| crystal | symmetry | expt. | theory | remark | result |
|---|---|---|---|---|---|
| trirutile CoTa2O6 | - | a = 4.738, c = 9.176 Å (295 K, neutron powder diffraction) | HSE06+D3 | D3 may have made this false | lattice constant a 4.719 Å; lattice constant c 9.101 Å |
| L21 Ni2TaAl | - | a = 5.96 Å | AM05 | - | lattice constant a 5.914 Å |
| MnP-type PtSi | - | a = 5.595, b = 3.603, c = 5.932 Å (diffraction, on the paper's own axes) | LDA | - | lattice constant a 5.547 Å; lattice constant b 3.594 Å; lattice constant c 5.877 Å |
| Mn3O4 | I41/amd | a = 8.14 Å (α, hausmannite, tetragonal, large F-centred cell, approximate, X-ray diffraction) | SCAN | - | lattice constant a 5.739 Å; lattice constant c 9.396 Å |
| IrSe2 | Pnma, orthorhombic | a = 20.94, b = 3.74, c = 5.93 Å (diffraction, on the paper's own axes) | HSEsol | - | lattice constant a 20.763 Å; lattice constant b 3.728 Å; lattice constant c 5.896 Å |
| RbSn2Br5 | I4/mcm, tetragonal | a = 8.433, c = 14.735 Å (tetragonal, (NH4)Pb2Br5 type, 295 K, neutron powder diffraction) | LDA | - | lattice constant a 8.090 Å; lattice constant c 14.168 Å |
| zincite (ZnO) | - | a = 3.249 Å | r²SCAN+rVV10 | - | lattice constant a 3.226 Å; lattice constant c 5.194 Å |
| Re4Si7 | Cm, monoclinic | - | PBE0 | - | lattice constant a 23.090 Å; lattice constant b 3.125 Å; lattice constant c 8.272 Å; cell angle β 92.83 degrees |
| rock salt CaSe | - | a = 5.91 Å (rocksalt) | r²SCAN0 | - | lattice constant a 5.935 Å |
| CaTaO2N | Pmc21 | - | revTPSS | - | lattice constant a 7.801 Å; lattice constant b 5.569 Å; lattice constant c 5.676 Å |
| marcasite-type OsP2 | Pnnm | a = 5.084, b = 5.874, c = 2.904 Å (single crystal, 120 K, single-crystal X-ray diffraction, on the paper's own axes) | OFR2 | - | lattice constant a 5.098 Å; lattice constant b 5.901 Å; lattice constant c 2.933 Å |
| ordered GaSn0.5Ge0.5S3 | Fdd2, orthorhombic | a = 7.229, b = 45.366, c = 11.607 Å (298 K, diffraction, on the paper's own axes) | r2SCAN | - | lattice constant a 7.219 Å; lattice constant b 45.662 Å; lattice constant c 11.851 Å |
| Tl2TeBr6 | P4/mnc, tetragonal | a = 7.468 Å (X-ray powder diffraction) | BEEF-vdW | - | lattice constant a 7.768 Å; lattice constant c 11.439 Å |
| NaBrO3 | P213 | a = 6.707 Å (gamma-irradiated to 5.11 Mrad, X-ray symmetric focusing camera) | BEEF-vdW | - | lattice constant a 6.862 Å |
| CsCuS6 | P-1, triclinic | - | PBE0 | - | lattice constant a 7.513 Å; lattice constant b 11.234 Å; lattice constant c 11.330 Å; cell angle α 75.24 degrees; cell angle β 84.11 degrees; cell angle γ 77.98 degrees |
| YAu3 | Pmmn | - | LAK | - | lattice constant a 5.098 Å; lattice constant b 6.535 Å; lattice constant c 5.192 Å |
| K2Mg(CO3)2 | R-3m, rhombohedral | a = 5.154, c = 17.288 Å (single crystal, synchrotron single-crystal XRD) | PBE | - | lattice constant a 5.206 Å; lattice constant c 17.840 Å |
| Na2MnGe2Se6 | I4/mcm, tetragonal | a = 7.772, c = 19.077 Å (153 K, diffraction) | HSE06+D3 | D3 may have made this false | lattice constant a 7.558 Å; lattice constant c 18.812 Å |
| Heusler Ni2HfSn | - | a = 6.237 Å (AlCu2Mn type, powder) | PBE | - | lattice constant a 6.287 Å |
| Rb4Ge(P2S6)2 | C2/c, monoclinic | - | revPBE+D3 | - | lattice constant a 12.100 Å; lattice constant b 7.923 Å; lattice constant c 23.542 Å; cell angle β 99.97 degrees |
| LiCaAlF6 | P-31c | a = 5.008, c = 9.643 Å | RPBE | - | lattice constant a 5.172 Å; lattice constant c 9.905 Å |
| Na2Ti3O7 | P2_1/m, monoclinic | - | PBE0 | - | lattice constant a 8.569 Å; lattice constant b 3.775 Å; lattice constant c 9.126 Å; cell angle β 101.65 degrees |
| TmAu3 | Pmmn, orthorhombic | a = 5.068, b = 6.03, c = 4.93 Å (diffraction, on the paper's own axes) | rev-vdW-DF2 | - | lattice constant a 4.970 Å; lattice constant b 6.062 Å; lattice constant c 5.090 Å |
| LiZnN | F-43m, cubic | a = 4.89 Å (C1 type, ordered) | r²SCAN+rVV10 | - | lattice constant a 4.850 Å |
| Hg3AsS4Br | P6_3mc, hexagonal | a = 7.43, c = 9.364 Å (hexagonal) | r2SCAN | - | lattice constant a 7.505 Å; lattice constant c 9.626 Å |
| delta-NbN | - | a = 4.42 Å (rock salt) | RPBE | - | lattice constant a 4.442 Å |
| Cr | Im-3m | a = 2.88 Å | revTPSS | - | lattice constant a 2.846 Å |
| double perovskite Ca2InNbO6 | - | - | RPBE | - | lattice constant a 5.615 Å; lattice constant b 5.816 Å; lattice constant c 9.842 Å; cell angle β 124.86 degrees |
| wurtz-kesterite Li2ZnSnSe4 | - | a = 6.685, b = 7.03 Å (single crystal, 296 K, single-crystal X-ray diffraction, on the paper's own axes) | rVV10 | - | lattice constant a 6.808 Å; lattice constant b 7.142 Å; lattice constant c 10.789 Å; cell angle β 129.07 degrees |
| FeI2 | P-3m1 | a = 4.04, c = 6.75 Å (CdI2 type) | RPBE | - | lattice constant a 4.143 Å; lattice constant c 8.601 Å |
| TiOCl | Pmmn | a = 3.786, c = 8.045 Å (orthorhombic undistorted, diffraction, on the paper's own axes) | SCAN | - | lattice constant a 3.376 Å; lattice constant b 3.759 Å; lattice constant c 8.208 Å |
| YTe3 | Cmcm, orthorhombic | - | vdW-DF2 | - | lattice constant a 4.536 Å; lattice constant b 27.014 Å; lattice constant c 4.451 Å |